First-principles data

PdCs2At6 (space group I4/mmm, tetragonal) by HSE06 -> theoretical minimum direct energy gap 0.95 eV
Ti2HoKO6 (space group C2/m, monoclinic) by HSE06 (remark: 4f levels left out) -> theoretical minimum direct energy gap 3.73 eV
Tc2O7 (space group Pbca) by HSE06 -> theoretical minimum direct energy gap 3.99 eV
KNaB2H8 (space group R-3m, rhombohedral) by HSE06 -> theoretical minimum direct energy gap 7.51 eV
ZnGa2O4 (space group I-42d) by HSE06 -> theoretical minimum direct energy gap 3.79 eV
BaThO3 (space group Imma) by HSE06 -> theoretical minimum direct energy gap 5.10 eV
AcBrF2 (space group R-3m, rhombohedral) by HSE06 -> theoretical minimum direct energy gap 6.60 eV
chalcostibite CuSbS2 (space group Pnma) by HSE06 -> theoretical minimum direct energy gap 1.68 eV; vs measured: smallest direct gap 1.6 eV (300 K, optical absorption)
Li3SeF (space group Pm-3m) by HSE06 -> theoretical minimum direct energy gap 5.15 eV
CdClF (space group Pnma, orthorhombic) by HSE06 -> theoretical minimum direct energy gap 4.58 eV
Y3LiSiSe6S (space group P21, monoclinic) by HSE06 -> theoretical minimum direct energy gap 2.85 eV
Ba2Na2Po2O (space group I4/mmm, tetragonal) by r2SCAN+rVV10 -> theoretical minimum direct energy gap 2.02 eV
boron sulfide (space group P1, triclinic) by HSE06 -> theoretical minimum direct energy gap 3.35 eV
IrPS (space group Pmn21, orthorhombic) by HSE06 -> theoretical minimum direct energy gap 2.43 eV
β-In2Se3 (space group R-3m) by HSE06 -> theoretical minimum direct energy gap 1.11 eV; vs measured: smallest direct gap 1.16 eV (β, in the basal plane, 300 K, E perpendicular to c, absorption)
LiNb2O4H (space group R-3m) by HSE06 -> theoretical minimum direct energy gap 2.34 eV
thallium perrhenate (space group I41/a, tetragonal) by HSE06+D3 -> theoretical minimum direct energy gap 4.59 eV, ρ 6.58 g/cm3; vs measured: TlReO4 (phase not stated): density 6.89 g/cm³
PdAgRb2I5 (space group P4/mmm, tetragonal) by HSE06 -> theoretical minimum direct energy gap 1.42 eV
BiNaRb2F6 (space group P21/c, monoclinic) by HSE06 -> theoretical minimum direct energy gap 6.51 eV
BaSrGe2O6 (space group C2/c) by HSE06 -> theoretical minimum direct energy gap 5.09 eV
Sn3Hg2S8 (space group R-3m, rhombohedral) by HSE06 -> theoretical minimum direct energy gap 1.59 eV
niobium oxide dibromide (space group Imm2, orthorhombic) by HSE06 -> theoretical minimum direct energy gap 2.00 eV
Zr3I2Br4 (space group Cm, monoclinic) by HSE06 -> theoretical minimum direct energy gap 1.59 eV
lucabindiite (KAs4O6Cl) by HSE06 -> theoretical minimum direct energy gap 4.67 eV
LiBeF3 (space group C2/c) by HSE06 -> theoretical minimum direct energy gap 10.89 eV
NH4InCl4 (space group I41/a, tetragonal) by HSE06+D3 -> theoretical minimum direct energy gap 5.20 eV, ρ 2.48 g/cm3, formation energy with respect to competing phases -3 meV/atom
sodium sulfate (space group I-4, tetragonal) by HSE06 -> theoretical minimum direct energy gap 7.24 eV
ZrCs2Se3 (space group Cmcm, orthorhombic) by r2SCAN+rVV10 -> theoretical minimum direct energy gap 1.67 eV
SbNS2Cl6 (space group Immm, orthorhombic) by HSE06 -> theoretical minimum direct energy gap 2.62 eV
K2MoO6Te (space group R3m, rhombohedral) by HSE06 -> theoretical minimum direct energy gap 4.08 eV
3R-tungsten diselenide by HSE06 -> theoretical minimum direct energy gap 2.07 eV; vs measured: WSe2 (P63/mmc): smallest direct gap 1.69 eV (0 K, reflectance of the A exciton)
VCuLi2O4 (space group I-42m, tetragonal) by HSE06 -> theoretical minimum direct energy gap 2.54 eV